DFT-PBE run on LuOTe (space group I4/mmm) finished: volume = 21.6 Å³/atom
DFT (r2SCAN) run on Rb₄VP₂H₂ (space group I4/mmm) finished: volume = 33.7 Å³/atom
r2SCAN+rVV10 run on Bi2Te3 (space group C2/m) finished: volume = 34.6 Å³/atom [lab value: Bi2Te3 (R-3m): volume 33.87 Å³/atom (diffraction)]
hybrid DFT (HSE06) run on BeSO₄ (space group Pc) finished: volume = 11.9 Å³/atom [lab value: BeSO4 (I-4): volume 11.59 Å³/atom (diffraction)]
r2SCAN+rVV10 run on CsRb₃AuCl₃ (space group Pm3̄m) finished: volume = 38.1 Å³/atom
DFT-PBE run on Mn₄Te₃S (space group R3m) finished: volume = 28.3 Å³/atom
DFT (r2SCAN) run on Mn2Fe5Al (space group P4/mmm) finished: volume = 12.5 Å³/atom
r2SCAN+rVV10 run on α-GaGeTe finished: volume = 27.7 Å³/atom
DFT-PBE run on RbLaS₂ (space group R3̄m) finished: volume = 31.1 Å³/atom [lab value: volume 30.54 Å³/atom (293 K, diffraction)]
r2SCAN+rVV10 run on PbGeO₃ (space group R3̄) finished: volume = 15.0 Å³/atom [lab value: PbGeO3 (P2/c): volume 15.95 Å³/atom (diffraction)]
r2SCANh run on BiHfO3Br (space group P4/nmm) finished: volume = 16.1 Å³/atom
hybrid DFT (HSE06) run on Sn2BrF3 (space group P-3m1) finished: volume = 24.3 Å³/atom
DFT (r2SCAN) run on SD-Li₂PO₂N finished: volume = 9.5 Å³/atom
DFT (r2SCAN) run on Ni₃OsO₆ (space group R3) finished: volume = 9.9 Å³/atom
DFT (r2SCAN) run on NaCaMo2O6 (space group Pmc21) finished: volume = 11.5 Å³/atom
r2SCAN+rVV10 run on Mg₂PCl (space group R3̄m) finished: volume = 19.9 Å³/atom
DFT (r2SCAN) run on NiIr₂ (space group P4/mmm) finished: volume = 13.1 Å³/atom
DFT (r2SCAN) run on MgTiSn (space group P4/nmm) finished: volume = 21.6 Å³/atom
r2SCANh run on Li₂TeO₃ (space group Cc) finished: volume = 12.5 Å³/atom [lab value: Li2TeO3 (C2/m): volume 27.53 Å³/atom (diffraction)]
DFT-PBE run on DyIr₂Sb (space group P6₃/mmc) finished: volume = 19.7 Å³/atom
HSEsol run on Rb2CuAuCl6 (space group I4/mmm) finished: volume = 26.5 Å³/atom
r2SCAN+U run on HgFeO2 (space group P21/c) finished: volume = 15.8 Å³/atom
DFT-PBE run on CeNi₆Al₃ (space group P6/mmm) finished: volume = 14.1 Å³/atom
r2SCAN+D3 run on PBr7Cl10 (space group R3) finished: volume = 29.7 Å³/atom
DFT (r2SCAN) run on Mn₂AlSi (space group I4/mmm) finished: volume = 12.9 Å³/atom
DFT-PBE run on EuMo₆S₈ (space group R3̄) finished: volume = 18.8 Å³/atom [lab value: volume 18.62 Å³/atom (112 K, diffraction)]
r2SCAN+U run on MnNbF₆ (space group Fm3̄m) finished: volume = 17.1 Å³/atom [lab value: MnNbF6 (R-3): volume 15.07 Å³/atom (4 K, diffraction)]
hybrid DFT (HSE06) run on Li2MgS2 (space group P42/nmc) finished: volume = 18.3 Å³/atom
r2SCAN+U run on BaNiF₅ (space group P4/mmm) finished: volume = 15.3 Å³/atom
DFT (r2SCAN) run on K₂S₂O₇ (space group Imm2) finished: volume = 16.3 Å³/atom [lab value: K2S2O7 (C2/c): volume 14.95 Å³/atom (diffraction)]
DFT (r2SCAN) run on MgOsF6 (space group R-3) finished: volume = 12.7 Å³/atom
DFT-PBE run on LaZnPO (space group R3̄m) finished: volume = 18.7 Å³/atom